First-principles data

Task: estimate the HSE result for Sr$_{3}$In$_{2}$O$_{5}$F$_{2}$ [#139].
Answer: theoretical minimum direct band gap 4.56 eV and theoretical SOC-corrected band gap 3.22 eV

Q: What does r2SCAN+rVV10 give for Rb$_{2}$OsBr$_{6}$ [#139]?
A: The theoretical minimum direct band gap is 0.37 eV and the theoretical SOC-corrected band gap is 0.09 eV.

Q: What does HSE give for KSc$_{2}$InS$_{4}$ [#187]?
A: The theoretical minimum direct band gap is 2.77 eV and the theoretical SOC-corrected band gap is 1.83 eV.

Task: estimate the r²SCAN result for Ag$_{5}$BiO$_{4}$ [#14].
Answer: theoretical minimum direct band gap 1.93 eV and theoretical SOC-corrected band gap 1.76 eV

Q: What does r2SCAN+rVV10 give for RbKPtP2 [Cmcm]?
A: The theoretical minimum direct band gap is 0.74 eV and the theoretical SOC-corrected band gap is 0.67 eV.

Q: What does HSE give for BaGeOF4 [Pbcm]?
A: The theoretical minimum direct band gap is 6.28 eV and the theoretical SOC-corrected band gap is 6.28 eV.

Q: What does r2SCAN+U+rVV10 give for K$_{2}$NiCl$_{5}$ [#107]?
A: The theoretical minimum direct band gap is 0.63 eV.

Task: estimate the HSE result for β-Cu$_{2}$HgI$_{4}$.
Answer: theoretical minimum direct band gap 1.78 eV, theoretical SOC-corrected band gap 1.53 eV and theoretical E$_{g}$^dir (with SOC) 1.53 eV
In experiments on Cu2HgI4 (I-42m), the band gap is 1.96 eV (film, optical measurement).

Task: estimate the HSE result for Li$_{4}$YTaO$_{6}$ [#5].
Answer: theoretical minimum direct band gap 5.97 eV, theoretical SOC-corrected band gap 5.89 eV and theoretical E$_{g}$^dir (with SOC) 5.96 eV

Q: What does r²SCAN give for BeThN2 [Cmcm]?
A: The theoretical minimum direct band gap is 0.59 eV and the theoretical SOC-corrected band gap is 0.10 eV.

Task: estimate the HSE result for NaTlZn2F6 [P4/mmm].
Answer: theoretical minimum direct band gap 5.56 eV, theoretical SOC-corrected band gap 5.15 eV and theoretical E$_{g}$^dir (with SOC) 5.33 eV

Task: estimate the r²SCAN result for PtSiS [Pbca].
Answer: theoretical minimum direct band gap 1.64 eV and theoretical SOC-corrected band gap 1.43 eV

Task: estimate the r2SCAN+U+rVV10 result for WH2Br6 [C2/c].
Answer: theoretical minimum direct band gap 1.18 eV and theoretical SOC-corrected band gap 1.16 eV

Task: estimate the HSE result for Fr$_{4}$CmO$_{4}$ [#12].
Answer: theoretical minimum direct band gap 1.93 eV and theoretical SOC-corrected band gap 1.79 eV

Task: estimate the HSE result for Cs2CdSnTe4 [I-42m].
Answer: theoretical minimum direct band gap 2.10 eV, theoretical SOC-corrected band gap 1.32 eV and theoretical E$_{g}$^dir (with SOC) 2.03 eV

Task: estimate the r2SCAN+rVV10 result for C$_{18}$H$_{8}$BrCl$_{2}$F$_{3}$N$_{4}$ [#2].
Answer: theoretical minimum direct band gap 2.57 eV